Q: What does rVV10 give for the Cu-Ag-Sn compound CuAg2Sn (Fm-3m, no. 225)?
A: The density of electronic states g(E) within roughly 0.2 eV on either side of the Fermi level is 0.232 states/eV per atom and the average band velocity magnitude at EF is 11.27 10⁵ m/s.

Q: What does DFT (r2SCAN) give for the Mn-Ag compound MnAg3 (Pmm2, no. 25)?
A: The density of electronic states g(E) within roughly 0.2 eV on either side of the Fermi level is 0.426 states/eV per atom, the degree of spin polarisation around EF is -32.36 % and the highest spin magnetic moment among all atomic sites is 4.114 μB.

Q: What does DFT (PBE) give for LiIn (Fd-3m) (on the lattice of LiCd)?
A: The density of electronic states g(E) within roughly 0.2 eV on either side of the Fermi level is 0.175 states/eV per atom and the average band velocity magnitude at EF is 6.069 10⁵ m/s.

Q: What does DFT (PBE) give for cubic perovskite neodymium cobaltite (Pm-3m, no. 221)?
A: The density of electronic states g(E) within roughly 0.2 eV on either side of the Fermi level is 1.964 states/eV per atom, the degree of spin polarisation around EF is 91.67 % and the highest spin magnetic moment among all atomic sites is 2.921 μB.

Q: What does DFT (PBEsol) give for CuAl2-type Zr2Fe (+1.5% uniaxial strain parallel to [100])?
A: The density of electronic states g(E) within roughly 0.2 eV on either side of the Fermi level is 1.024 states/eV per atom, the energy relative to the unstrained structure is 0.930 meV per atom and the uniaxial tensile stress (negative in compression) is 1.018 GPa.

Task: estimate the PW91 result for a nanosheet of AlInSeTe2.
Answer: density of electronic states g(E) within roughly 0.2 eV on either side of the Fermi level 0.281 states/eV per atom

Q: What does DFT (PBE) give for Pt3Al4 (C2/m) (on the lattice of Ni3Al4)?
A: The density of electronic states g(E) within roughly 0.2 eV on either side of the Fermi level is 0.314 states/eV per atom.

Task: estimate the DFT (PBEsol) result for Al (aluminum).
Answer: density of electronic states g(E) within roughly 0.2 eV on either side of the Fermi level 0.404 states/eV per atom, modulus of rigidity (Hill average) 30.89 GPa, Young's modulus (Voigt–Reuss–Hill average) 82.44 GPa, Voigt-Reuss-Hill Poisson ratio ν_VRH 0.335, longitudinal acoustic velocity (polycrystalline average) 6.708 km/s and transverse elastic wave velocity in the polycrystal 3.344 km/s
Experiment gives it a shear modulus of 26.2 GPa (fcc, 99.996 mass% purity), a Young's modulus of 70 GPa (fcc), a Poisson's ratio of 0.334, a longitudinal speed of sound of 6320 m/s (acoustic wave velocities) and a transverse speed of sound of 3.04 km/s (polycrystal, 295 K).